Computed values

Within r2SCAN meta-GGA, the (110) face of mercury telluride (HgTe) [F4̄3m, no. 216] (9.2 Å film) is found to have a mean nearest-neighbour distance of 2.771 Å, a slab thickness between the outermost nuclei of 7.533 Å and a min. internuclear distance of 2.771 Å.
B₂AsSb [R3m, no. 160] was studied in PET-MAD-S 1.6 (machine-learned potential), where its E_f equals 0.2 eV atom⁻¹.
Within r2SCAN meta-GGA, a neutral arsenic self-interstitial (Asᵢ) in InGa₆As₂Sb₅ [R3m, no. 160] (42-atom cell, from the pure elements) is found to have a ΔE_f of 2.2 eV.
Within r2SCAN meta-GGA, a two-dimensional (2D) nanosheet of rhenium molybdenum tungsten sulfide (ReMoW₂S₈) (remark: doubtful: the cell and its end members may not have kept one structure) is found to have an enthalpy of mixing from the two-dimensional end members MoWS₄ and ReWS₄ of the same structure type of 3.261 meV/atom.
Within DFT (PBE), Si substituting for P (next to 3 Al and 1 In) in InAl3P2As2 [Pm] (under +2.4% of biaxial strain in the (001) plane ({0001} on the underlying hexagonal axes), 1 in 8) is found to have a cell length a of 6.972 Å, a lattice parameter b of 4.143 Å, a c-axis length of 7.171 Å, an average nearest-neighbor distance at the 4-coordinate dopant site of 2.516 Å and an atomic volume change ΔΩ/Ω_0 of 0.115 %.
Within HSE06@PBE, wurtzite zinc sulfide(101̄0) [P6₃mc, no. 186] (13.1 Å film) is found to have a theoretical direct band gap of 3.489 eV. In experiments on bulk ZnS (2H, P63mc), the band gap is 3.91 eV (2 K, gap at Gamma).
The (101̄0) face of cobalt nickel silicide (Co₂NiSi₆) [P3̄m1, no. 164] (13.0 Å film) was studied in DFT-LDA, where its work function Φ equals 4.9 eV.
Within PET-OMAD-S (machine-learned potential), R8 Ge [R-3] is found to have a volume per atom of 20 Å3/atom. In the lab, Ge (Fd-3m) shows a volume of 22.63 Å³/atom (diffraction).
Within r2SCAN+D3(BJ), a two-dimensional (2D) nanosheet of magnesium tin oxide (MgSn₅O₆) [Pmm2, no. 25] (2 layers) is found to have a conduction-band effective mass of 0.52 m0.
A hafnium substitutional on niobium (Hf_Nb) (site 2 of 2) in TaNb₂CN₂ [Imm2, no. 44] (under +1.5% of biaxial strain in the (001) plane (on the ordered crystal's own axes), 10% Hf) was studied in DFT (PBEsol), where its average DOS within approximately ±0.4 eV of the Fermi level equals 0.369 states/eV per atom.
Within PBE+D3, Rb₂SnBr₃Cl₃ [Fmm2, no. 42] is found to have a theoretical electronic band gap of 1.6 eV. When Rb2SnBr3Cl3 (alloy, Fm-3m) is measured, the optical gap is 3.14 eV (diffuse reflectance).
The (112̄0) face of Ru-Rh compound RuRh [R3̄m, no. 166] (4.0 Å film) was studied in DFT (PBEsol), where its average DOS within approximately ±0.2 eV of the Fermi level equals 1.489 states/eV per atom.
A neutral missing aluminum atom (v_Al) (site 3 of 3) in aluminum indium nitride (Al₅InN₆) [P2/m, no. 10] (24-atom cell, from the pure elements) was studied in DFT (PBEsol), where its ΔE_f equals 7.8 eV.
Within DFT (PBE), a neutral missing silicon atom (v_Si) (site 1 of 2) in Ge₃Si₃N₈ [C2, no. 5] (28-atom cell) is found to have a total spin magnetic moment of the cell of 4 μB and a maximum spin magnetic moment on a single atom of 0.263 μB.
A two-dimensional (2D) nanosheet of WSSe [Imm2, no. 44] (1 layer) was studied in rev-vdW-DF2, where its cleavage energy E_cl equals 0.4 J/m2.
Within r2SCAN+D3(BJ), Ga₃AlN₂P₂(010) [Cm, no. 8] (7.0 Å film) is found to have a conduction band minimum below the vacuum level of 3.6 eV.
Within DFT-LDA, YCI [C2/m, no. 12] is found to have an average DOS within approximately ±0.2 eV of the Fermi level of 0.261 states/eV per atom.
The (11-20) surface of Y2ScAlN4 [R-3m] (8.2 Å film) was studied in DFT (PBE), where its E_vac − E_VBM equals 3.0 eV.
Within DFT (PBE), cubic aluminum nitride(110) [F4̄3m, no. 216] (4.7 Å film) is found to have a theoretical electronic band gap of 1.6 eV. When bulk AlN (zincblende, F-43m) is measured, the band gap is 5.4 eV (0 K).
Within PET-MAD-S 1.6 (machine-learned potential), a neutral missing zirconium atom (v_Zr) in C15 ZrZn₂ [Fd3̄m, no. 227] (24-atom cell, Zn-rich) is found to have a ΔE_f of 1.3 eV.
Within r2SCAN meta-GGA, AgHF2 [R-3m] is found to have an E_f of -1.4 eV atom⁻¹.
A neutral missing sulfur atom (v_S) (site 2 of 6) in Sb₄S₃Se₃ [Pm, no. 6] (40-atom cell, from the pure elements) was studied in PET-MAD-S 1.6+D3(BJ) (machine-learned potential), where its ΔE_f equals 1.9 eV.
Within DFT-LDA, the (11-20) surface of CoNiSi4 [R-3m] (7.5 Å film) is found to have a mean nearest-neighbour distance of 2.285 Å, a slab thickness between the outermost nuclei of 5.699 Å and a min. internuclear distance of 2.253 Å.
Within r2SCAN meta-GGA, a nickel substitutional on chromium (Ni_Cr) in copper aluminum chromium sulfide (CuAlCr₄S₈) [I4̄m2, no. 119] (1 in 8) is found to have a theoretical energy gap between occupied and unoccupied states of 0.000 eV.
Within r2SCAN meta-GGA, the (100) face of Nb-Mo compound Nb₃Mo₄ [C2/m, no. 12] (10.1 Å film) is found to have an average DOS within approximately ±0.2 eV of the Fermi level of 0.945 states/eV per atom.
Within DFT-LDA, AlIn₃Sb₃N [R3m, no. 160] is found to have a mixing energy relative to In₄Sb₃N and Al₄Sb₃N in the P4̄3m structure of -20.64 meV/atom.
A neutral missing sodium atom (v_Na) (site 1 of 4) in sodium orthosilicate (Na₄SiO₄) [P1̄, no. 2] (36-atom cell, from the pure elements) was studied in PBE+D3 (remark: doubtful: it includes the strain energy of another functional's geometry), where its ΔE_f equals 3.8 eV.
A neutral missing germanium atom (v_Ge) (site 3 of 3) in Ge₃Si₅ [R3m, no. 160] (32-atom cell, Ge-rich) was studied in SevenNet-l3i5 (machine-learned potential), where its ΔE_f equals 2.7 eV.
A neutral C interstitial in SnSi5C6 [P3m1] (36-atom cell) was studied in DFT (PBE), where its total spin magnetic moment of the cell equals 2 μB and its maximum spin magnetic moment on a single atom equals 0.242 μB.
Within MACE-MPA-0 (machine-learned potential), aluminum indium antimonide (AlIn₃Sb₄) [P4̄3m, no. 215] is found to have a volume per atom of 34 Å3/atom.
Within PET-OMAD-S (machine-learned potential), K2WO4 [C2/m] is found to have a volume per atom of 18 Å3/atom. As measured, it has a volume of 18.36 Å³/atom (diffraction).
Ge₂Si(001) [C2/c, no. 15] (6.5 Å film, hydrogen-capped) was studied in HSE06@PBE, where its conduction band minimum below the vacuum level equals 3.2 eV.